Within PET-OMat-S (machine-learned potential), Ti2RuCoSi2 in Pmn21 is found to have a cell volume per atom of 13.9 Å3/atom.

Within PBEsol, rock-salt yttrium monoantimonide is found to have a cell volume per atom of 28.6 Å3/atom. In experiments on it, the volume is 29.28 Å³/atom (diffraction).

Within r2SCAN, ordered Zr0.25Ti0.75FeH in Fmm2 (remark: doubtful: the cells may be in different spin or electronic states, so their differences needn't come from the stated change) is found to have a cell volume per atom of 9.7 Å3/atom.

Within r²SCAN+D3(BJ), Hf6InGaN in P3m1 is found to have a cell volume per atom of 18.6 Å3/atom.

Within MACE-MPA-0 (machine-learned potential), yttrium orthotantalate in I41md is found to have a cell volume per atom of 13.6 Å3/atom. In the lab, YTaO4 (P2/c) shows a volume of 12.22 Å³/atom (diffraction).

V3PtRh4 in Amm2 was studied in MACE-MPA-0 (machine-learned potential), where its cell volume per atom equals 14.0 Å3/atom.

Within r2SCAN, LaCoPdP2 in P4/nmm is found to have a cell volume per atom of 16.3 Å3/atom.

LaYO2Te in I4mm was studied in PBEsol, where its cell volume per atom equals 20.1 Å3/atom.